Computed values

PBE predicts that MoW3Te8 (space group P-6m2) (-2.4% uniaxial strain along [11-20]) has a calculated band gap Eg of 0.8 eV. PET-OMAD-S (machine-learned potential) predicts that Sn3N4 (space group P63) (remark: without LO-TO splitting) has a maximum zone-center phonon frequency (no LO-TO splitting) of 754 1/cm. HSE06@PBE gives SnKP (space group P6_3mc) (on the lattice of KSnAs) a calculated band gap Eg of 0.8 eV. MACE-MPA-0 (machine-learned potential) gives Ni3Pd2PtSi3 (space group Pm) (+2% biaxial strain in the (001) plane) a strain energy per atom of 4.808 meV/atom and a mean biaxial stress (tension positive) of 2.731 GPa. rev-vdW-DF2 predicts that AlCo3 (space group P-3m1) (-3% uniaxial strain along [11-20]) has a magnetic moment of 0.0 μB per atom. HSE06@PBE gives a 2D slab of Sn2SeTe (+2% biaxial strain in its plane) a CBM depth below vacuum of 3.4 eV. mBJ gives ZrGeSiO6 (space group P2) (remark: doubtful) a conduction-band effective mass of 3.63 m_0. r2SCAN predicts that NiPtSi (space group F-43m) (at 10 GPa) has an average volume per atom of 14 Å^3/atom. PBEsol+D3(BJ) predicts that InHF2 (space group P4/mmm) has a hole effective mass (harmonic mean over directions) of 0.565 m_0. PBE predicts that AlGa3Sb3As (space group Amm2) (+1.2% biaxial strain in the (001) plane) has a strain energy per atom of 1.790 meV/atom and a mean biaxial stress (tension positive) of 0.902 GPa. When unstrained AlN (adamantine, P63mc) is measured, the band gap is 6.2 eV (300 K). HSE06@PBE gives wurtzite AlN (space group P63mc) (+2.4% uniaxial strain along [11-20]) a calculated band gap Eg of 5.2 eV. PBEsol predicts that alpha-caesium lead bromide (-2.4% uniaxial strain along [111]) (remark: without LO-TO splitting) has a maximum zone-center phonon frequency (no LO-TO splitting) of 94 1/cm. Experiment gives LiGe (I41/a) a volume of 17.23 Å³/atom (293 K, diffraction). SCAN predicts that LiGe (space group Immm) has an average volume per atom of 19 Å^3/atom. rSCAN predicts that OsNbLi2O6 (space group R-3) has a maximum spin magnetic moment on a single atom of 1.958 Bohr magnetons. PBEsol gives NbCrN2 (space group P-6m2) a density of electronic states g(E) within roughly 0.2 eV on either side of the Fermi level of 0.687 states/eV per atom, an average Fermi velocity of 2.496 10⁵ m/s, a spin polarization P close to the Fermi level of 21.33 % and a maximum spin magnetic moment on a single atom of 0.380 Bohr magnetons. PBE gives PbHgSeTe (space group R3m) (remark: without LO-TO splitting) a maximum zone-center phonon frequency (no LO-TO splitting) of 136 1/cm. rev-vdW-DF2 predicts that ScGe2SbTe5 (space group P3m1) (+1% uniaxial strain along [1-100], other dimensions held) has a strain energy per atom of 0.684 meV/atom and a σ (uniaxial, tension positive) of 0.797 GPa. When Al0.5Ga0.5N (alloy, P63mc) is measured, the electronic permittivity is 4.4 (film, in the basal plane, infrared ellipsometry). r2SCAN gives GaAlN2 (space group P3m1) a lowest ω_opt(Γ) (< 0 if imaginary) of 191.5 1/cm, an average high-frequency dielectric constant of 4.756, a directionally averaged long-wavelength refractive index of 2.181 and a linear birefringence (e-ray index minus o-ray index) of 0.032. SevenNet-0 (machine-learned potential) gives MgMn2Se4 (space group Fd-3m) an average volume per atom of 23 Å^3/atom. PBEsol predicts that GaInBN3 (space group P3m1) has a hole effective mass (harmonic mean over directions) of 0.405 m_0. r2SCAN gives zinc-blende titanium monoantimonide a ρ of 4.632 g/cc, a ⟨dNN⟩ of 2.703 Å, a cell parameter a of 6.242 Å and a minimum distance from Ti to any other atom of 2.703 Å. r2SCAN gives SnTe2 (space group Fd-3m) a density of electronic states g(E) within roughly 0.4 eV on either side of the Fermi level of 0.555 states/eV per atom. r2SCAN gives MnPdNa2F7 (space group Imma) a maximum spin magnetic moment on a single atom of 4.260 Bohr magnetons. r2SCAN+D4 gives ZnMg2O3 (space group P-3m1) (-0.8% uniaxial strain along [0001]) a conduction-band effective mass of 0.34 m_0. PET-OMat-S (machine-learned potential) predicts that hexagonal yttrium sesquioxide (space group P-3m1) (+1% biaxial strain in the (0001) plane) has a strain energy per atom of 2.262 meV/atom and a mean biaxial stress (tension positive) of 2.606 GPa. PBE+D3(BJ) gives HfSeTe (space group P2/m) (+2.4% uniaxial strain along [100], other dimensions held) a ⟨dNN⟩ of 2.738 Å, a minimum first-shell coordination distance d_min of Te of 2.871 Å and a longest Te bond length in the first coordination shell of 2.873 Å. LDA gives GaInSc2S6 (space group Cm) a hole effective mass (harmonic mean over directions) of 0.611 m_0, an isotropic shear modulus μ (Hill approximation) of 27.17 GPa, a VRH-averaged elastic modulus E of 70.33 GPa, a ν (Hill average) of 0.294 and a vL (polycrystal) of 4.948 km/s. GFN1-xTB (tight binding) predicts that 4H-germanium (+2% biaxial strain in the (0001) plane) has a strain energy per atom of 8.142 meV/atom and a mean biaxial stress (tension positive) of 2.570 GPa. rev-vdW-DF2 gives GeIn2S2Te2 (space group R3m) a ρ of 5.743 g/cc, a ⟨dNN⟩ of 2.703 Å, a cell parameter a of 3.753 Å, a cell parameter along the c axis of 44.21 Å and an avg. 1NN shell distance (In site) of 2.891 Å. HSE06@PBE gives Ge3Si (space group P-4m2) (+1% uniaxial strain along [001]) a calculated band gap Eg of 0.7 eV. SevenNet-0 (machine-learned potential) predicts that La2Pt2GaAs (space group Imm2) has a formation energy per atom of -1.2 eV atom⁻¹. PET-OMAD-S (machine-learned potential) gives AlTlHfAs2 (space group P-4m2) an average volume per atom of 26 Å^3/atom.